Calculated properties

TaSr$_{3}$As$_{3}$O in Pnma, No. 62; r²SCAN+rVV10; atomic volume 28 A^3/atom [observed: volume 27.70 Å³/atom (293 K, diffraction)]
Re$_{8}$AgTe$_{8}$Se$_{8}$Cl$_{31}$ in P1, No. 1; HSE06+D3; theoretical energy band gap 2.2 eV
Lu2O2Se in P-3m1; r²SCAN+rVV10; atomic volume 16 A^3/atom
SbAsSeS$_{2}$ in Pnma, No. 62; DD-r²SCANH with spin-orbit coupling; theoretical energy band gap 1.3 eV